First-principles data

PtCu (P4mm, No. 99) was studied in BLYP, where its near-Fermi-level density of states (DOS, window half-width ≈ 0.2 eV) equals 0.872 states/eV per atom.

PbGeTeO$_{6}$ (P312, No. 149) was studied in SevenNet-0 (machine-learned potential) (remark: without LO-TO splitting), where its ω$_{max}$(Γ) equals 650 cm^-1.

Within HSE06, TaMo$_{3}$ (Immm, No. 71) (under +1.5% shear between [010] and [001]) is found to have a lowest q = 0 optical phonon frequency ν$_{opt}$ (minus sign if imaginary) of 168.8 cm^-1.

Rb$_{2}$CdCl$_{2}$Br$_{2}$ (I4/mmm, No. 139) was studied in PBEsol, where its B$_{0}$ equals 20 GPa.

LaYPtGe (Amm2, No. 38) was studied in optB86b-vdW, where its atomic volume equals 24.2 Å³ per atom.

Within HSE06, cubic Nb$_{3}$Sn is found to have a computed electronic band gap of 0.00 eV. In the lab, it shows a band gap of 0 eV (A15, a metal, no gap).

MgCd$_{3}$Pb$_{2}$O$_{8}$ (R$\bar{3}$m, No. 166) (at the lattice parameters of MgCd$_{3}$Sn$_{2}$O$_{8}$) was studied in HISS, where its computed electronic band gap equals 1.84 eV.

Within optB88-vdW, Sn2ZrS3Te3 (P3m1) is found to have a near-Fermi-level density of states (DOS, window half-width ≈ 0.2 eV) of 0.317 states/eV per atom.

Ag$_{2}$ZnGeTe$_{2}$Se$_{2}$ (P1, No. 1) was studied in PBEsol (remark: without LO-TO splitting), where its ω$_{max}$(Γ) equals 244 cm^-1.

SrLaAgSn (F$\bar{4}$3m, No. 216) was studied in r2SCAN, where its near-Fermi-level density of states (DOS, window half-width ≈ 0.2 eV) equals 0.445 states/eV per atom and its average band velocity magnitude at E$_{F}$ equals 3.510 10⁵ m/s.

Within HSE06, Ba$_{4}$SeTe$_{3}$ (Cmmm, No. 65) (at the lattice parameters of Pb$_{4}$SeTe$_{3}$) is found to have a computed electronic band gap of 1.62 eV.

Within r²SCAN+SOC, PbGa$_{2}$Te$_{4}$ (Cccm, No. 66) is found to have a computed minimum direct band gap of 0.901 eV.

Within HSE06, Heusler Co$_{2}$MnSb (remark: without LO-TO splitting) is found to have an ω$_{max}$(Γ) of 237 cm^-1.

ScZrCu$_{2}$Ga$_{2}$ (P$\bar{6}$m2, No. 187) was studied in PET-MAD-S 1.6 (machine-learned potential) (remark: without LO-TO splitting), where its ω$_{max}$(Γ) equals 243 cm^-1.

ScGaN$_{2}$ (P4/nmm, No. 129) was studied in HSE06, where its computed minimum direct band gap equals 1.497 eV.

SrBi$_{2}$O$_{4}$ (C2/m, No. 12) was studied in PET-MAD-S 1.6+D3(BJ) (machine-learned potential) (remark: without LO-TO splitting), where its ω$_{max}$(Γ) equals 679 cm^-1.

Within HSEsol+SOC, MgZnTe$_{2}$ (I$\bar{4}$2d, No. 122) (+0.5% biaxial strain parallel to (110)) is found to have a lowest q = 0 optical phonon frequency ν$_{opt}$ (minus sign if imaginary) of 55.84 cm^-1.

Within r2SCAN, α-CaF$_{2}$ (-0.75% uniaxial deformation along [111]) is found to have an a of 5.447 Å, a ρ of 3.210 g cm⁻³, an average distance from each atom to its closest neighbor of 2.348 Å, a minimum first-shell coordination distance d$_{min}$ of F of 2.348 Å, a longest F–X distance (X = first-shell neighbor) of 2.362 Å and an average Poisson strain of 0.244 %. Experimentally, CaF2 (Fm-3m) has a = 5.46 Å (host lattice for dilute Eu2+ doping). Experimentally, unstrained CaF2 (CaF2 type, Fm-3m) has a density of 3.18 g/cm³.

Within GFN1-xTB (tight binding), Ga$_{2}$Al$_{2}$P$_{3}$Sb (P3m1, No. 156) is found to have a B$_{0}$ of 67 GPa.

Within HSE06, CuAlSiO4 (Imma) is found to have a computed minimum direct band gap of 2.241 eV.

Cs$_{3}$KAu$_{2}$AsP (Pm, No. 6) was studied in r²SCAN+D4, where its computed electronic band gap equals 1.03 eV.

Within HSE06, Fr$_{5}$CuO$_{2}$Te (P4/mmm, No. 123) (-2% biaxial strain parallel to (110)) is found to have a computed minimum direct band gap of 1.530 eV.

MgRhCu$_{2}$ (I$\bar{4}$m2, No. 119) was studied in PBEsol+DMFT, where its maximum long-time d-shell magnetic moment in the paramagnetic phase equals 0.073 μ_B, its max. d-shell μ$_{inst}$ equals 1.008 μ_B and its mass enhancement m*/m equals 1.095.

Within B3LYP, Cu$_{2}$SiS$_{3}$ (Cmc2$_{1}$, No. 36) is found to have a computed electronic band gap of 2.73 eV. In experiments on Cu2SiS3 (Cc), the band gap is 2.56 eV (powder).

Within OFR2, Co$_{2}$C (Pnnm, No. 58) (-1.2% uniaxial deformation along [100]) is found to have a near-Fermi-level density of states (DOS, window half-width ≈ 0.2 eV) of 0.907 states/eV per atom, an E$_{strain}$ of 0.897 meV atom⁻¹ and a uniaxial stress (tension positive) of -2.493 GPa.

SnGeSi (P3m1, No. 156) (+1% biaxial strain parallel to (0001)) was studied in HSE06, where its lowest q = 0 optical phonon frequency ν$_{opt}$ (minus sign if imaginary) equals 49.23 cm^-1.

Within SOGGA11, D022 VPt$_{3}$ (I4/mmm, No. 139) (+0.75% uniaxial deformation along [110]) is found to have a magnetic moment per atom of 0.00 μB per atom. As measured, unstrained VPt3 (I4/mmm) has a saturation moment per atom of 0.025 μB (4.2 K, high-field magnetization to 150 kOe).

CuAu-ordered GaAlN$_{2}$ (under +3.38% shear between [100] and [001]) was studied in optB88-vdW, where its E$_{strain}$ equals 6.396 meV atom⁻¹ and its shearing stress (τ) equals 5.423 GPa.

Within r2SCAN, Ta5Pt (C2/m) (+0.75% biaxial strain in the (100) plane) (remark: without LO-TO splitting) is found to have an ω$_{max}$(Γ) of 186 cm^-1.

Within r2SCAN, CaLaSe$_{2}$ (P4/mmm, No. 123) is found to have an electrical resistivity at 300 K of 18.2 micro-ohm cm.

HfTiNbN$_{3}$ (I4mm, No. 107) (at 4.5 GPa) was studied in PBEsol+DMFT, where its maximum long-time d-shell magnetic moment in the paramagnetic phase equals 0.104 μ_B, its max. d-shell μ$_{inst}$ equals 1.601 μ_B and its mass enhancement m*/m equals 1.138.

H5NBr2 (Imm2) (at 2 GPa) was studied in LDA, where its atomic volume equals 13.4 Å³ per atom.